{"compound": "AlGa3P4", "space_group": "P-43m", "system": "-2.4% biaxial strain in the (001) plane", "method": "HSE06@PBE", "calculated smallest direct gap [eV]": 2.057}
{"compound": "NaTaSO2", "space_group": "P4/mmm", "system": "+1% biaxial strain in the (110) plane", "method": "MACE-MPA-0+D3(BJ) (machine-learned potential)", "total energy per atom referenced to zero strain [meV atom⁻¹]": 2.342, "average in-plane stress (σxx + σyy)/2 (tensile > 0) [GPa]": 2.371}
{"compound": "BaSrRuTiO6", "space_group": "P4/nmm", "method": "DFT (PBE)", "crystal density [g/cm^3]": 6.177, "avg. NN distance rNN [Å]": 2.143, "lattice parameter a [Å]": 5.618, "c-axis lattice parameter [Å]": 8.006}
{"compound": "MoP2", "space_group": "C2/m", "system": "+2.25% shear strain between [010] and [001]", "method": "optB88-vdW", "near-Fermi-level density of states (DOS, window half-width ≈ 0.2 eV) [states/eV per atom]": 0.240}
{"compound": "ZrPb4Ge5", "space_group": "I-4", "method": "PET-OMat-S (machine-learned potential)", "volume [Å3/atom]": 32.8}
{"compound": "Sn3SSe2", "space_group": "P-3m1", "method": "MACE-MPA-0 (machine-learned potential)", "volume [Å3/atom]": 26.8}
{"compound": "ZrSiO4", "space_group": "Cmmm", "method": "PW91", "calculated band gap Eg [eV]": 1.47, "experiment": "ZrSiO4 (body-centred tetragonal, I41/amd): band gap 6.5 eV (approximate experimental value)"}
{"compound": "TaZrSi2", "space_group": "Pmc21", "method": "DFT (PBE)", "near-Fermi-level density of states (DOS, window half-width ≈ 0.2 eV) [states/eV per atom]": 0.432}
{"compound": "2H delafossite CuGaO2", "method": "DFT-LDA", "remark": "without LO-TO splitting", "top zone-centre optical mode [cm-1]": 786, "experiment": "CuGaO2 (rhombohedral delafossite, R-3m): highest zone-centre phonon 729 cm⁻¹ (Raman spectroscopy)"}
{"compound": "Co", "space_group": "Fm-3m", "method": "PW91", "magnetization M [μ_B/atom]": 1.63, "experiment": "saturation moment per atom 1.7 μB (close-packed cubic)"}
{"compound": "V6OsGe", "space_group": "Pm-3", "system": "-1.5% uniaxial strain along [110]", "method": "MACE-MPA-0 (machine-learned potential)", "volume [Å3/atom]": 13.3}
{"compound": "ZrTiH2", "space_group": "Pmmm", "system": "-2% biaxial strain in the (010) plane", "method": "DFT (PBEsol)", "volume [Å3/atom]": 11.0}
{"compound": "Fe2SeO6", "space_group": "P321", "method": "PBE+U", "magnetization M [μ_B/atom]": 0.00}
{"compound": "Ag3Cu3Sn2", "space_group": "Pmm2", "system": "-3% biaxial strain in the (001) plane", "method": "DFT-LDA", "remark": "doubtful: the k-mesh, or the interpolation on it, may be too coarse", "near-Fermi-level density of states (DOS, window half-width ≈ 0.2 eV) [states/eV per atom]": 0.264}
{"compound": "CdGeO3", "space_group": "R-3c", "system": "+2% biaxial strain in the (0001) plane, other dimensions held", "method": "WC", "calculated band gap Eg [eV]": 0.69}
{"compound": "Pb3SnTi2O9", "space_group": "P4/mmm", "method": "DFT (r2SCAN)", "remark": "doubtful: it includes the strain energy of another functional's geometry", "formation energy from the elements [eV per atom]": -2.26}
{"compound": "BAs", "system": "sheet", "method": "DFT (r2SCAN)", "electron affinity (EA) [eV]": 4.12}
{"compound": "TiNb2N3", "space_group": "P-3m1", "method": "PET-OMAD-S (machine-learned potential)", "softest optical mode frequency at q = 0 (negative if unstable) [cm-1]": 128.4}
{"compound": "BeZn2S2Se", "space_group": "P3m1", "method": "DFT (r2SCAN)", "volume [Å3/atom]": 18.9}
{"compound": "NiCu7", "space_group": "Cmmm", "system": "at 16 GPa", "method": "TPSS", "near-Fermi-level density of states (DOS, window half-width ≈ 0.2 eV) [states/eV per atom]": 0.351}
{"compound": "Ti2HF", "space_group": "P-4m2", "method": "DFT (r2SCAN)", "remark": "doubtful: it includes the strain energy of another functional's geometry", "formation energy from the elements [eV per atom]": -1.22}
{"compound": "Sr2BiNbO6", "space_group": "Amm2", "method": "DFT (r2SCAN)", "harmonic average of the effective mass of holes over crystal directions [m_0]": 1.527}
{"compound": "Cu2GaAl2", "space_group": "P3m1", "method": "DFT (PBEsol)", "volume [Å3/atom]": 14.6}
{"compound": "CdHg5Te6", "space_group": "Pm", "method": "Stillinger-Weber (force field)", "softest optical mode frequency at q = 0 (negative if unstable) [cm-1]": 32.81}